Al<sub>8</sub>P<sub>2</sub>As<sub>4</sub>BiSb (I-42m) by r²SCAN → average volume per atom 24 Å^3/atom
BaMgLa<sub>2</sub>O<sub>5</sub> (Immm) by PBEsol → average volume per atom 15 Å^3/atom
Na<sub>2</sub>BaSrB<sub>2</sub>O<sub>6</sub> (Cm), (100) biaxial strain, ε = -1% by r²SCAN → m<sub>e</sub>* 0.55 m0
Ba<sub>5</sub>SrLa<sub>2</sub>Cd<sub>8</sub> (I4/mmm) by r²SCAN → E<sub>form</sub> -0.3 eV/atom
MgInAlTe4 (I-4) by r²SCAN → θ<sub>D</sub>^el 185.9 K
UAg<sub>2</sub>Si<sub>2</sub> (P4/nmm) by PET-OMat-S (machine-learned potential) → E<sub>form</sub> 0.1 eV/atom
Pb<sub>3</sub>Cd<sub>2</sub>S<sub>3</sub>Te<sub>2</sub> (R3m) by HSE06 → E<sub>form</sub> -0.5 eV/atom
C<sub>6</sub>Cl<sub>2</sub>N<sub>2</sub>S<sub>4</sub> (P2<sub>1</sub>/c), P = 2 GPa by r²SCAN+D3(BJ)-ATM → theoretical band gap E<sub>g</sub> 0.7 eV
Ag<sub>2</sub>LiSbSe<sub>4</sub> (I-42m) by PET-OMAD-S+D3(BJ) (machine-learned potential) (remark: without LO-TO splitting) → highest-frequency Γ mode without LO–TO splitting 363 cm⁻¹
Co<sub>6</sub>SiGe<sub>3</sub> (Cm), -1.2% strain applied along the [001] axis by PBEsol → electronic density of states near the Fermi level (within about 0.2 eV) 0.449 states/eV per atom, strain energy 1.346 meV/atom, applied uniaxial stress (σ > 0 for tension) -2.949 GPa
CaAgBi (P6<sub>3</sub>mc), P = 2 GPa by r²SCAN → volumetric strain -3.712 %
In7P5As2 (I-4m2), +1.5% biaxial strain in the (100) plane by HSE06 → theoretical smallest direct gap 0.842 eV
MnFe<sub>3</sub>Ni<sub>8</sub> (Fmmm), +3% shear, axes [001] and [010] by r²SCAN → electronic density of states near the Fermi level (within about 0.4 eV) 0.656 states/eV per atom, spin polarization ratio near the Fermi energy -56.31 %, largest atomic spin magnetic moment 3.631 Bohr magnetons, strain energy 4.054 meV/atom, stress in shear 3.861 GPa
C<sub>6</sub>N<sub>6</sub>O<sub>3</sub> (P2<sub>1</sub>), (001) biaxial strain, ε = +0.75% by r²SCAN+D3(BJ) → average volume per atom 13 Å^3/atom
Ni<sub>2</sub>AgS<sub>4</sub> (Fd-3m) by TM (remark: doubtful: it includes the strain energy of another functional's geometry) → E<sub>form</sub> -0.2 eV/atom
C<sub>4</sub>H<sub>3</sub>BrN<sub>2</sub> (P2<sub>1</sub>/c), P = 4 GPa by rVV10 → average volume per atom 10 Å^3/atom; vs experiment: C4H3BrN2 (P21/c) at ambient pressure: volume 12.61 Å³/atom (193 K, diffraction)
table salt (NaCl) (R3m) by HSE06 → theoretical smallest direct gap 6.205 eV, hole effective mass (harmonic mean over directions) 2.164 m0; vs experiment: NaCl (Fm-3m): band gap 8.77 eV (direct)
NbCu<sub>2</sub> (Fd-3m) by HSE12 → average volume per atom 14 Å^3/atom
NaLiNb<sub>2</sub>S<sub>4</sub> (P-3m1) by rVV10 → bulk modulus B 79 GPa
Pb4CdTe5 (C2/m) by HSE06 → a-axis length 15.06 angstrom, lattice parameter b 4.543 angstrom, unit-cell edge length c 11.12 angstrom, crystallographic density D<sub>x</sub> 7.901 g/cc, average nearest-neighbor distance ⟨d<sub>NN</sub>⟩ 3.159 angstrom, β (conventional cell) 119.2 degrees
americium(III) oxybromide (AmOBr), sheet, +2.25% equibiaxial in-plane strain by r²SCAN (remark: doubtful) → lowest zone-center optical phonon frequency (negative if imaginary) 57.08 cm⁻¹
beta-krypton(II) fluoride, P = 8 GPa by HSE06+D3 → theoretical band gap E<sub>g</sub> 4.7 eV
Ti<sub>4</sub>Mn<sub>3</sub>Pd (P4/mmm), -0.8% strain applied along the [110] axis by r²SCAN (remark: doubtful) → net magnetization 0.2 μB per atom
Ni<sub>3</sub>Au<sub>4</sub> (I4/mmm), in the ferromagnetic phase by PBEsol → electronic density of states near the Fermi level (within about 0.4 eV) 1.152 states/eV per atom, spin polarization ratio near the Fermi energy -27.37 %, largest atomic spin magnetic moment 0.486 Bohr magnetons